DFT results

Ba₂TiRuO₆ (P4/mmm) | DFT (PBE) (remark: without LO-TO splitting) | ω_max(Γ): 602 cm⁻¹
CrB-type CaSi (Cmcm) | DFT-LDA | D(E) averaged from about 0.2 eV below to about 0.2 eV above EF: 0.470 states/eV per atom
V3Pb (P63/mmc), -0.5% biaxial strain in the (0001) plane | r2SCAN meta-GGA | cell parameter a: 5.701 Å | lattice constant c: 4.543 Å | crystal density: 9.349 g/cm3 | average nearest-neighbor distance ⟨dNN⟩: 2.586 Å | shortest bond length from V to its first coordination sphere: 2.496 Å | d_max from V to its first coordination shell: 3.205 Å
HgAu₂N (P4/mmm) | DFT-LDA | density of states at the Fermi level: 0.218 states/eV per atom | average Fermi velocity: 5.788 10⁵ m/s
BaSrHf₂O₆ (P4/mmm), (001) plane strained biaxially by -1.5% | DFT-LDA | calculated minimum direct energy gap: 3.710 eV
SnCd₂Se₂Te (P3m1), P = 1.5 GPa | PW91 | D(E) averaged from about 0.2 eV below to about 0.2 eV above EF: 0.145 states/eV per atom
Sc₅RuN₆ (P3̄m1) | DFT (PBE) | formation energy from the elements: -1.52 eV atom⁻¹
GaAl2PAs2 (I-4m2), +1% biaxial strain in the (001) plane | DFT (PBE) | cell parameter a: 4.048 Å | lattice constant c: 16.77 Å | crystal density: 3.681 g/cm3 | average nearest-neighbor distance ⟨dNN⟩: 2.449 Å | shortest bond length from Ga to its first coordination sphere: 2.485 Å | d_max from Ga to its first coordination shell: 2.485 Å
cubic PbHfO₃ | DFT (PBE) | cell parameter a: 4.164 Å | crystal density: 9.971 g/cm3 | average nearest-neighbor distance ⟨dNN⟩: 2.255 Å
GaSb (F4̄3m), constrained to the InSb lattice | B3PW91 | calculated bandgap energy: 0.00 eV [observed: unstrained GaSb (zincblende, F-43m): band gap = 0.81 eV (4 K)]
AgHgAsS3 (Cc), -4.5% biaxial strain in the (001) plane, other dimensions held | LAK | calculated minimum direct energy gap: 1.678 eV [observed: unstrained AgHgAsS3 (Cc): band gap = 1.9 eV (powder)]
GeSi6 (R3m), +2% biaxial strain in the (0001) plane, other dimensions held | MACE-MPA-0 (machine-learned potential) | strain energy: 10.34 meV atom⁻¹ | average in-plane stress (tensile positive): 3.801 GPa
VH₂ (Fm3̄m), constrained to the TiH₂ lattice | WC | D(E) averaged from about 0.2 eV below to about 0.2 eV above EF: 0.593 states/eV per atom | average Fermi velocity: 2.888 10⁵ m/s | largest local spin magnetic moment μ_spin: 0.000 μ_B
GaAlSb₂ (R3m), under uniaxial strain of -1.5% in the [0001] direction | DFT-LDA | calculated bandgap energy: 0.25 eV
Co₃Ni₄Si₄ (P3m1) | DFT (PBEsol) | formation energy from the elements: -0.50 eV atom⁻¹
hexagonal WC | rev-vdW-DF2 | frequency of the lowest Γ-point optical mode (negative values denote imaginary frequencies): 587.1 cm⁻¹
TaNbC₂ (P6̄m2) | r2SCAN meta-GGA | cell volume per atom: 11.2 Å^3/atom
BaSrFeBiO₆ (F4̄3m) | MACE-MPA-0 (machine-learned potential) (remark: not the ground state) | cell volume per atom: 14.3 Å^3/atom
LaTiO₃ (I4/mcm) | SevenNet-0 (machine-learned potential) | cell volume per atom: 12.4 Å^3/atom [observed: LaTiO3 (Pm-3m): volume = 12.05 Å³/atom (diffraction)]
NbWO4 (P-6m2), +0.5% biaxial strain in the (0001) plane | PBE+D3(BJ) | cell parameter a: 2.906 Å | lattice constant c: 9.837 Å | crystal density: 7.865 g/cm3 | average nearest-neighbor distance ⟨dNN⟩: 2.063 Å | shortest bond length from W to its first coordination sphere: 2.067 Å | d_max from W to its first coordination shell: 2.067 Å
Cd₆S₃Se₂Te (P3m1), (0001) plane strained biaxially by -1.5% | Stillinger-Weber (force field) | strain energy: 4.513 meV atom⁻¹ | average in-plane stress (tensile positive): -1.834 GPa
TiPtSi2 (Pmn21), on the lattice of HfPtSi2 | DFT (PBEsol) | average nearest-neighbor distance ⟨dNN⟩: 2.584 Å | average nearest-neighbor distance at the 16-coordinate Ti site: 3.053 Å
MoTe₂, nanosheet, uniaxial strain εyy = +1.6%, y in-plane and ⊥ shortest lattice vector | DFT (PBE) | orientationally averaged effective hole mass (harmonic average): 0.660 m_0 | strain energy: 2.032 meV atom⁻¹ | 2D uniaxial stress σ (positive in tension): 1.198 N/m
TiNbP₂ (P6̄m2), P = 6 GPa | DFT (PBE) | crystal density: 4.589 g/cm3 | average nearest-neighbor distance ⟨dNN⟩: 2.411 Å | average nearest-neighbor distance at the 5-coordinate Ti site: 2.418 Å
Ba₃HfPb₂O₉ (P4/mmm) | LAK (remark: doubtful: it includes the strain energy of another functional's geometry) | formation energy from the elements: -2.56 eV atom⁻¹
NbOS (Cmmm), P = 8 GPa | DFT (PBE) | cell volume per atom: 14.9 Å^3/atom
MoSSe, nanosheet, in-plane εxx = εyy = +3% | GFN1-xTB (tight binding) (remark: without LO-TO splitting) | ω_max(Γ): 357 cm⁻¹
V₁₀Sn₃Si₃ (P6̄2m), (101̄0) plane strained biaxially by -3.6% | r2SCAN meta-GGA (remark: doubtful) | strain energy: 20.77 meV atom⁻¹
HfZn₃ (I4/mmm) | r2SCAN meta-GGA | cell volume per atom: 15.9 Å^3/atom
Ta₂NbVO₁₀ (Pm), (001)-plane biaxial strain: -2.4%, cell clamped out of plane | DFT (PBE) | effective mass of electrons: 1.46 m_0
Mg₃Zn₃S₄Se₂ (Cm) | DFT (PBEsol) | calculated bandgap energy: 1.47 eV
Li2SrTa2Te7 (I4/mmm) | r2SCAN meta-GGA | cell volume per atom: 29.1 Å^3/atom